DFT results

| Crystal | Space group | System | expt. | Method | Remark | Result |
|---|---|---|---|---|---|---|
| (100) Mg2Cd2ZnS5 surface | Imm2 | film thickness 6.0 Å | - | r2SCAN | - | ionization potential 6.12 eV |
| BaSr2Zn3O6 | C2 | - | - | HSE06 | - | G_Hill 35.45 GPa; modulus of elasticity (Hill average) 94.68 GPa; formation energy referenced to the P3121 phases of BaZnO2 and SrZnO2 1.350 meV per atom; Poisson's ratio (Voigt–Reuss–Hill average) 0.336; polycrystalline longitudinal sound velocity 5.196 km/s; transverse wave speed cT in a polycrystalline solid 2.585 km/s |
| (010) Cs6AlSb3 surface | P21/m | film thickness 6.4 Å | - | PBEsol | - | CBM depth below vacuum 1.50 eV |
| MgH6Cu3O6Cl2 | P-3m1 | - | - | PBEsol | - | max. atomic spin moment ms 0.630 μ_B |
| (100) Mg4Y3Cu2 surface | C2/m | film thickness 7.7 Å | - | PBEsol | - | vacuum work function 3.52 eV |
| MgCdHgTe3 | P-4m2 | substitutional vanadium on the cadmium site, 1/4 substitution | - | r2SCAN0 | - | computed widest gap in the density of states around EF 1.644 eV; computed gap between the highest occupied and lowest unoccupied levels 1.644 eV; total spin magnetic moment of the cell 3 μ_B; max. atomic spin moment ms 2.638 μ_B |
| SrCa3Ge2O8 | Amm2 | - | - | PBEsol | doubtful: it relaxed to a cell whose proportions differ from the given one's by over 8% | hole eff. mass (directional harmonic avg.) 1.248 m0; formation energy referenced to the I4/mmm phases of Ca2GeO4 and Sr2GeO4 9.043 meV per atom |
| SnGe4S4Te | R3m | (11-20) surface, 7.8 Å film | - | r2SCAN | - | ionization potential 4.95 eV |
| VPtS4 | C2/m | - | - | LDA | - | average DOS within approximately ±0.4 eV of the Fermi level 0.496 states/eV per atom; spin polarisation of the electronic states near the Fermi level 12.92 %; max. atomic spin moment ms 0.648 μ_B |
| SnTe5 | P2/m | - | - | r2SCAN+D3(BJ)-ATM | - | average DOS within approximately ±0.2 eV of the Fermi level 0.390 states/eV per atom |
| MgYAg | P-62m | - | volume = 23.37 Å³/atom (diffraction) | BEEF-vdW | - | V/N 24.0 Å³/atom |
| (010) BaAuSbSe3 surface | P21/m | film thickness 8.1 Å | - | HISS+SOC | - | computed band gap Eg 1.88 eV |
| KBiO2 | C2/c | Pb substituting for Bi, 1 in 8 | - | v2-sregTM | - | total spin magnetic moment of the cell 1.018 μ_B; max. atomic spin moment ms 0.160 μ_B |
| LiCdI3 | C2/m | 2D sheet, 2-layer-thick film | - | HSE06+D3 | - | mean distance to the closest neighbouring atom 2.806 Å; separation of the outermost nuclei along the surface normal 22.03 Å; mean spacing of neighbouring layers 11.94 Å |
| YRuIrSi2 | I-4m2 | neutral vacancy on the ruthenium sublattice (V_Ru), 25-atom simulation cell | - | rev-vdW-DF2 | - | average DOS within approximately ±0.4 eV of the Fermi level 0.406 states/eV per atom |
| Zr4S2Se5Te | P3m1 | substitutional chlorine on the tellurium site (Cl_Te), 1/4 substitution | - | vdW-DF3-opt1 | - | average DOS within approximately ±0.4 eV of the Fermi level 0.253 states/eV per atom |
| HfWSi | Pnma | Li substituting for W, 1 in 8 | - | HSE06 | - | average DOS within approximately ±0.4 eV of the Fermi level 0.285 states/eV per atom |
| (110) AuZnGe surface | F-43m | film thickness 4.3 Å | - | HSE06 | doubtful: it includes the strain energy of another functional's geometry | γ_surf 0.82 J m-2 |
| (10-10) MoCo5 surface | P-62m | film thickness 15.1 Å | - | r2SCAN | doubtful | γ_surf 2.63 J m-2 |
| AuBi | Fm-3m | (110) surface, 10.3 Å film | - | HSE06 | - | vacuum work function 4.48 eV |
| Hf2NbAl | Cmcm | neutral H interstitial, 32-atom cell, from the pure elements | - | PBEsol | - | energy of formation -0.26 eV |
| Sr6Cu5AgZn6 | P-6 | - | - | HSE06 | doubtful: it includes the strain energy of another functional's geometry | E_f -0.08 eV/atom |
| monoclinic disilver carbonate | - | - | band gap = 2.36 eV (monoclinic, powder, UV-vis diffuse reflectance) | HSE06 | - | computed widest gap in the density of states around EF 1.904 eV; computed gap between the highest occupied and lowest unoccupied levels 1.904 eV |
| Ir2Si | Pnma | (010) surface, 4.0 Å film | - | r2SCAN+SOC | - | computed band gap Eg 0.00 eV |
| (11-20) Pd2Te3 surface | R-3m | film thickness 8.1 Å | - | optB88-vdW | - | computed band gap Eg 0.00 eV |
| MgPSe3 | - | 2D sheet | - | LDA | - | ionization potential 6.09 eV |
| Sr2AgZn4Ga3 | C222 | substitutional lead on the gallium site (Pb_Ga) (5-fold site), 1/9 substitution | - | AM05 | - | average DOS within approximately ±0.4 eV of the Fermi level 0.411 states/eV per atom |
| Hf3TaSiC | Aem2 | - | - | HSE06 | - | V/N 16.0 Å³/atom |
| (100) Mg2MnSe3 surface | Imm2 | film thickness 4.2 Å | - | r2SCAN | not the ground state | magnetic moment per atom 0.83 Bohr magnetons per atom |
| (101) magnesium indium selenide surface | I-42m | film thickness 15.5 Å | - | HSE06 | - | computed smallest direct gap 1.894 eV |
| Nb6VPt | I4/mmm | (100) surface, 11.4 Å film | - | PBEsol | - | average DOS within approximately ±0.2 eV of the Fermi level 1.014 states/eV per atom |
| Ge8S3Se5 | P1 | - | - | r2SCAN+rVV10 | - | computed widest gap in the density of states around EF 1.147 eV; computed gap between the highest occupied and lowest unoccupied levels 1.147 eV |